First-principles data

Compound & Symmetry & System & Functional & Remark & Result & expt. \\
\hline
Al7Si16BC16N8 & P3m1 & - & DFT-HSE06 & - & magnetization M 0.00 μ_B/atom & - \\
TcSn₁₅Ge₃₁Si₁₆O & #1 & - & HSEsol & - & calculated band gap 0.54 eV & - \\
cubic perovskite lithium barium fluoride & - & - & DD-r2SCANH with spin-orbit coupling & - & calculated band gap 11.47 eV & band gap = 9.8 eV \\
Na15CuSi16O16N16 & P1 & - & DFT-r2SCAN & - & mass per unit volume 3.02 g/cm³; formation energy with respect to competing phases 27 meV/atom; E_coh 5.26 eV atom⁻¹ & - \\
Sn₂AsTe & #166 & - & r2SCAN+rVV10 & - & rigidity modulus 13 GPa; Young modulus 34 GPa & - \\
aluminium fluoride & #227 & - & DFT-r2SCAN & - & magnetization M 0.00 μ_B/atom & - \\
Ti₃MoTe₃O₂F₁₆ & #1 & - & r2SCAN+rVV10 & - & mass per unit volume 4.01 g/cm³; formation energy with respect to competing phases 12 meV/atom; E_coh 4.83 eV atom⁻¹ & - \\
MgAuW₃N₅ & #160 & - & DFT-r2SCAN & - & atomic volume 10.7 Å3/atom & - \\
LuScN₂ & #166 & - & DFT-r2SCAN & - & ΔHf -2.08 eV atom⁻¹ & - \\
PaPt₅Si(001) & #123 & - & DFT-r2SCAN & - & workfunction 5.14 eV & - \\
CuNbO₃ & #12 & - & r2SCAN+U+rVV10 & - & atomic volume 13.4 Å3/atom & volume = 13.54 Å³/atom (diffraction) \\
NaZr₃O₂N₂ & #194 & - & DFT-r2SCAN & - & magnetization M 0.00 μ_B/atom & - \\
KCu₃WS₄ & #4 & - & DFT-r2SCAN & - & magnetization M 0.00 μ_B/atom & - \\
Ca5V4O15 & P321 & - & DFT-HSE06 & - & calculated band gap 2.97 eV & - \\
Lu₄Ta₁₂O₃₅S & #8 & - & DFT-HSE06 & - & magnetization M 0.00 μ_B/atom & - \\
neodymium tantalate & #14 & - & PBE0 & - & atomic volume 13.2 Å3/atom & NdTaO4 (C2/c): volume = 13.12 Å³/atom (diffraction) \\
Hf4As8O27 & P1 & - & DFT-HSE06 & - & calculated band gap 4.90 eV & - \\
Ba₂Sr₆LaAsS₈ & #136 & - & r2SCAN+rVV10 & - & magnetization M 0.00 μ_B/atom & - \\
Mg₂Sn₇Te₁₀ & #123 & - & r2SCAN+rVV10 & - & magnetization M 0.00 μ_B/atom & - \\
Fe₃GaSi₂ & #191 & - & DFT-r2SCAN & - & average energy of a set of vacancies 2.20 eV & - \\
Mg₃FeO₄ & #139 & - & r2SCAN+U & - & ΔHf -2.63 eV atom⁻¹ & - \\
Al₂SiO₂N₂(001) & #91 & - & DFT-r2SCAN & - & surface energy 2.09 J/m2 & - \\
MgBe3Po2Te2 & P-4m2 & - & r2SCAN+rVV10 & - & mass per unit volume 5.74 g/cm³; formation energy with respect to competing phases 43 meV/atom; E_coh 3.32 eV atom⁻¹ & - \\
KBaScMoO₆ & #131 & - & DFT-r2SCAN & - & atomic volume 13.3 Å3/atom & - \\
GaTi₄O₃ & #8 & - & DFT-r2SCAN & the magnetic order is undecided & highest magnetic moment on any atom 0.66 Bohr magnetons; saturation magnetisation μ_0M_s 0.13 T; magnitude of the spin polarization at the Fermi level 16 % & - \\
SrCaNi(010) & #63 & without spin polarization & r2SCAN+rVV10 & - & surface energy 0.45 J/m2 & - \\
Mn₃Fe₁₀Au₃N₁₄ & #166 & - & DFT-r2SCAN & - & magnetization M 0.00 μ_B/atom & - \\
Tb6ThSe8 & Fm-3m & (100) surface, slab: large & DFT-r2SCAN & - & r²SCAN adsorption energy of H -0.41 eV & - \\
LaGdUO₆ & #12 & - & a search for hops corrected in HSE06 (with a learned potential, which alone relaxed some or all structures) & here with no correction for the supercell's size & O vacancy migration barrier along the lowest-energy path (HSE06) 0.11 eV & - \\
diplatinum silicide(001) & #139 & - & the study of adsorption in HSE06+D4 (starting from r2SCAN's structures) & - & ΔE_H* (HSE06+D4) -0.59 eV & - \\
SrYScO₄ & #62 & sodium at an interstitial site & the study of a defect (r2SCAN, against HSE06's band edges, with one trapped carrier's self-interaction removed) & - & defect formation enthalpy at mid-gap EF under the growth conditions most favourable to the defect 2.10 eV; interstitial E_f at EF = Eg/2 (elemental chemical potential) 2.10 eV & - \\
disodium tungstate & #63 & - & DFT-r2SCAN & - & mass per unit volume 4.65 g/cm³; E_coh 5.36 eV atom⁻¹ & - \\